Simulation summary

monoclinic nickel diphosphide
functional: LAK
volume: 15 Å³ per atom
lab value: volume = 14.50 Å³/atom (diffraction)

half-Heusler zirconium nickel tin (space group F4̄3m, no. 216)
functional: DFT-HSE06
volume: 19 Å³ per atom
lab value: volume = 19.04 Å³/atom (diffraction)

B2 ScAl (space group Pm3̄m, no. 221)
functional: optB88-vdW
volume: 19 Å³ per atom

fluorite-type cobalt disilicide (space group Fm3̄m, no. 225)
functional: vdW-DF-cx
volume: 13 Å³ per atom
lab value: volume = 12.87 Å³/atom (diffraction)

B11 ZrAg (space group P4/nmm)
functional: DFT (LDA)
volume: 19 Å³ per atom
lab value: volume = 19.85 Å³/atom (diffraction)

YGa₂ (space group P6/mmm, no. 191)
functional: DFT-r2SCAN
volume: 21 Å³ per atom
lab value: volume = 21.05 Å³/atom (diffraction)

delta-niobium nitride
functional: revPBE+D3
volume: 10 Å³ per atom
lab value: volume = 10.47 Å³/atom (diffraction)

Cs₂CdSn₃Se₈ (space group P2₁2₁2₁, no. 19)
functional: BEEF-vdW
volume: 38 Å³ per atom
lab value: volume = 33.44 Å³/atom (293 K, diffraction)

Fe2P (space group P-62m)
functional: r2SCANh
volume: 12 Å³ per atom
lab value: volume = 11.42 Å³/atom (85 K, diffraction)

CdMoTeO6 (space group P-421m)
functional: B3LYP
volume: 15 Å³ per atom
lab value: volume = 14.05 Å³/atom (diffraction)

crednerite CuMnO₂
functional: r2SCAN+U, at 300 K with vibrations
volume: 12 Å³ per atom
lab value: volume = 11.38 Å³/atom (diffraction)

CeNi2Al3 (space group P6/mmm)
functional: PBE0
volume: 17 Å³ per atom